crystal & space group & case & method & remark & volume [Å³/atom] & measured \\
\hline
Cu$_{2}$InAuSn$_{2}$ & P$\bar{4}$m2 & - & HSE06 hybrid DFT & - & 20.4 & - \\
BaIn4Bi2 & C2/m & - & PET-OMAD-S (machine-learned potential) & doubtful: it relaxed to a cell whose proportions differ from the given one's by over 8% & 30.4 & - \\
ZrAl3-type Pd$_{3}$In & I4/mmm & - & PET-OMat-S (machine-learned potential) & - & 16.4 & - \\
Zr$_{2}$Nb & I4/mmm & - & r2SCAN meta-GGA & - & 21.3 & - \\
Sn$_{2}$Pb$_{9}$Si & P3m1 & - & r2SCAN meta-GGA & - & 38.9 & - \\
CsRbHg$_{2}$Bi$_{2}$ & P4mm & - & GGA-PBEsol & - & 37.4 & - \\
Cd$_{6}$Be$_{2}$Se$_{5}$Te$_{3}$ & P3m1 & - & PET-OMat-S+D3(BJ) (machine-learned potential) & - & 27.6 & - \\
alpha-CaF$_{2}$ & - & - & PET-MAD-S 1.6 (machine-learned potential) & - & 13.5 & volume = 13.50 Å³/atom (100 K, diffraction) \\
ordered Ta$_{5}$Mo$_{0.5}$W$_{0.5}$ & C2/m & - & GGA-PBEsol & - & 17.2 & - \\
SrYZn & I4/mmm & - & PET-OMAD-S (machine-learned potential) & - & 30.8 & - \\
Ca$_{3}$Al$_{2}$As$_{4}$ & C2/c & - & r2SCAN meta-GGA & - & 24.2 & - \\
In2B4As3Bi3 & P3m1 & - & DFT-LDA & - & 21.3 & - \\
PtTe & R$\bar{3}$m & +0.8% isotropic strain within the (0001) plane & HSE06+D3(BJ) & - & 21.4 & unstrained PtTe (R-3m): volume = 22.65 Å³/atom (diffraction) \\
Si$_{7}$C & P$\bar{4}$m2 & - & r2SCAN meta-GGA & - & 17.4 & - \\
SrClBr & R$\bar{3}$m & +1% isotropic strain within the (11$\bar{2}$0) plane & PET-MAD-S 1.6 (machine-learned potential) & - & 31.4 & - \\
ordered HgS$_{0.25}$Se$_{0.25}$Te$_{0.5}$ & I$\bar{4}$2m & under uniaxial strain of +1.2% in the [110] direction & PET-OMat-S+D3(BJ) (machine-learned potential) & - & 31.4 & - \\
M-YTaO4 & C2/c & - & r2SCAN meta-GGA & - & 12.3 & YTaO4 (P2/c): volume = 12.22 Å³/atom (diffraction) \\
VPd$_{2}$ & Immm & -1.6% uniaxial strain parallel to [001] & AM05 & - & 13.7 & unstrained VPd2 (Immm): volume = 14.18 Å³/atom (diffraction) \\
CsLiO$_{2}$Cl & Cm & - & SOGGA & - & 23.0 & - \\
CaPtAs$_{2}$O$_{8}$ & C2/m & +2% isotropic strain within the (001) plane & HSE06 hybrid DFT & - & 13.4 & - \\
Hf$_{2}$TiInC & P4/mmm & - & HSE06 hybrid DFT & - & 17.2 & - \\
cubic CdSe & F$\bar{4}$3m & -1.5% uniaxial strain parallel to [110] & r2SCAN meta-GGA & - & 28.7 & unstrained CdSe (P63mc): volume = 28.05 Å³/atom (diffraction) \\
L12 TiPd3 & Pm-3m & - & EAM (force field) & - & 15.7 & volume = 13.94 Å³/atom (diffraction) \\
TiIrAs & P$\bar{6}$2m & - & MS-PBEl & - & 15.1 & - \\